{"formula": "w-indium nitride", "case": "(11-20) facet, film thickness 7.1 Å", "xc": "HSE06+D3(BJ)", "theoretical band gap Eg [eV]": 1.28, "measured": "bulk InN (wurtzite, P63mc): band gap = 0.69 eV (0 K)"}
{"formula": "anti-CdI2-type silver subfluoride", "xc": "r²SCAN+SOC", "theoretical band gap Eg [eV]": 0.00, "measured": "band gap = 0 eV (a metal, no gap)"}
{"formula": "tetragonal TiTaRu2", "sg": "P4/mmm", "xc": "DFT (LDA)", "theoretical band gap Eg [eV]": 0.00}
{"formula": "α-quartz silica", "xc": "HSE03", "theoretical band gap Eg [eV]": 7.13, "measured": "band gap = 9.0 eV (quartz, approximate)"}
{"formula": "rhombohedral Ga3In2Sb5", "sg": "R3m", "case": "(11-20) facet, film thickness 8.9 Å", "xc": "DFT (PBEsol)", "theoretical band gap Eg [eV]": 0.60, "measured": "bulk Ga0.6In0.4Sb (alloy, F-43m): band gap = 0.4 eV (polycrystal, 300 K, electrical and optical)"}
{"formula": "monoclinic ZnCd2Hg3S3Te3", "sg": "Cm", "xc": "hybrid DFT (HSE06)", "theoretical band gap Eg [eV]": 0.18}
{"formula": "InGa2N3", "sg": "Cmc21", "xc": "HSE06@PBE", "theoretical band gap Eg [eV]": 2.16}
{"formula": "zinc-blende indium antimonide", "case": "(110) facet, film thickness 13.7 Å", "xc": "DFT (LDA)", "theoretical band gap Eg [eV]": 0.50, "measured": "bulk InSb (zincblende, F-43m): band gap = 0.17 eV (300 K)"}
{"formula": "hexagonal ZrWN2", "sg": "P-6m2", "case": "(11-20) facet, film thickness 3.6 Å", "xc": "DFT (r2SCAN)", "theoretical band gap Eg [eV]": 0.00}
{"formula": "rhombohedral InAlO3", "sg": "R32", "xc": "hybrid DFT (HSE06)", "theoretical band gap Eg [eV]": 4.21}
{"formula": "orthorhombic Mg3AsSb", "sg": "Pmm2", "xc": "RPBE", "theoretical band gap Eg [eV]": 0.51}
{"formula": "Hf2SnS2Se4", "sg": "Cm", "xc": "HSE06@PBE", "theoretical band gap Eg [eV]": 1.15}
{"formula": "monoclinic ScInN2", "sg": "P2/m", "xc": "B3LYP", "theoretical band gap Eg [eV]": 3.09}
{"formula": "tetragonal barium tetrafluorostannate", "sg": "P4/nmm", "xc": "PBEsol+D3(BJ)", "theoretical band gap Eg [eV]": 3.43}
{"formula": "monoclinic Ga5P4As", "sg": "Cm", "xc": "RPBE", "theoretical band gap Eg [eV]": 1.39, "measured": "GaP0.8As0.2 (alloy, F-43m): band gap = 2.06 eV (polycrystal, indirect, photovoltaic and luminescence)"}
{"formula": "orthorhombic Ta2NbWO8", "sg": "Imm2", "xc": "DFT (PBE)", "theoretical band gap Eg [eV]": 0.00}
{"formula": "BaSrZrSnO6", "sg": "Pmmm", "xc": "HSE06@PBE", "theoretical band gap Eg [eV]": 5.42}
{"formula": "rhombohedral BeZn3S3Se", "sg": "R3m", "case": "(11-20) facet, film thickness 9.4 Å", "xc": "PBE+D3(BJ)", "theoretical band gap Eg [eV]": 2.50}
{"formula": "orthorhombic Al2InGaTe3Se", "sg": "Immm", "case": "(010) facet, film thickness 11.7 Å", "xc": "DFT (LDA)", "theoretical band gap Eg [eV]": 0.00}
{"formula": "tetragonal InGaN2", "sg": "P-4m2", "xc": "PBE0", "theoretical band gap Eg [eV]": 1.94, "measured": "In0.5Ga0.5N (alloy, wurtzite, P63mc): band gap = 1.75 eV (film, 295 K, optical absorption)"}
{"formula": "ZnCdO2", "case": "(110) slab, around 9 Å thick, {100} surface in the parent cubic setting, substitutional Mn on the outermost Cd sites", "xc": "HSE03", "theoretical band gap Eg [eV]": 0.00}
{"formula": "TaGa3", "case": "(100) slab, roughly 10 Å in thickness, outermost Ga sites occupied by Cd", "xc": "DFT (PBE)", "theoretical band gap Eg [eV]": 0.00}
{"formula": "orthorhombic Cu3Al", "sg": "Pmmn", "case": "(001) facet, film thickness 9.0 Å", "xc": "PBE+D4", "theoretical band gap Eg [eV]": 0.00}
{"formula": "tetragonal Sr2HfZrO6", "sg": "I4/m", "xc": "PW91", "theoretical band gap Eg [eV]": 3.94}
{"formula": "cubic PtBiTe", "sg": "P213", "xc": "DFT (PBEsol)", "theoretical band gap Eg [eV]": 0.00, "measured": "PtBiTe (pyrite type): band gap = 0 eV (a metal, no gap)"}
{"formula": "monoclinic MnPd4Zn", "sg": "P21/m", "case": "(010) facet, film thickness 4.1 Å", "xc": "DFT (LDA)", "remark": "not the ground state", "theoretical band gap Eg [eV]": 0.00}
{"formula": "orthorhombic InAlP2", "sg": "Pmn21", "xc": "hybrid DFT (HSE06)", "theoretical band gap Eg [eV]": 2.28, "measured": "Al0.5In0.5P (alloy, F-43m): smallest direct gap = 2.69 eV (film, 5 K)"}
{"formula": "hexagonal LaCl3", "sg": "P63/m", "case": "(10-10) surface, 13.2 Å film", "xc": "hybrid DFT (HSE06)", "theoretical band gap Eg [eV]": 5.74, "measured": "bulk LaCl3 (P63/m): optical gap = 6.53 eV (10 K, luminescence excitation spectrum)"}
{"formula": "Sn3Ge3H2", "case": "sheet, with Cl for the outermost H", "xc": "hybrid DFT (HSE06)", "remark": "doubtful: the step to a band edge, which was taken from another method's bands, may not hold here", "theoretical band gap Eg [eV]": 0.00}
{"formula": "Ga2Al2P3Cl3", "case": "(100) slab, around 10 Å in thickness, indices relative to the ordered structure's axes, outermost P exchanged for As", "xc": "DFT (PBEsol)", "theoretical band gap Eg [eV]": 1.31}
{"formula": "cubic LiAgS", "sg": "F-43m", "xc": "PBE0@PBE", "theoretical band gap Eg [eV]": 2.26}
{"formula": "CuPt-ordered In2PAs", "case": "(11-20) facet, film thickness 4.2 Å", "xc": "hybrid DFT (HSE06)", "theoretical band gap Eg [eV]": 2.29}